Computed values

crystal, space group, case, functional, remark, atomic volume [Å^3/atom], experimental value
SnGe2SeTe2, I4/mmm, -, PET-OMat-S (machine-learned potential), -, 27.3, -
Ga3In4P6Sb, R3m, -, r2SCAN+rVV10, -, 24.3, -
NbTa3Rb4O12, Im-3m, -, hybrid DFT (HSE06), -, 13.1, -
WTiRb2N4, I-4, +2% biaxial strain parallel to (001), HISS+SOC, -, 18.7, -
Co4Ge, C2/c, -, PET-OMat-S (machine-learned potential), -, 11.4, -
Cu3Ta13, Amm2, -, hybrid DFT (HSE06), -, 17.1, -
YbPdAs, P-62m, at 6 GPa, DFT (r2SCAN), -, 17.8, -
BaSrZr2O6, Pmm2, -, rigid-ion Morse (force field), doubtful, 14.6, -
cubic GeSe, -, -, DFT (LDA), -, 21.0, GeSe (Pnma): volume 22.91 Å³/atom (diffraction)
bcc Mo, -, -2.25% biaxial strain parallel to (111), DFT (PBEsol), -, 15.0, unstrained Mo (Im-3m): volume 15.59 Å³/atom (diffraction)
C12H12N2Te2, P-1, external pressure of 3 GPa, r2SCAN+D3(BJ)-ATM+SOC, -, 9.7, "C12H12N2Te2 (P-1) at ambient pressure: volume 11.63 Å³/atom (93 K, diffraction)"
Lu2MgB6, P6_3/mmc, -, MACE-MPA-0 (machine-learned potential), -, 10.6, -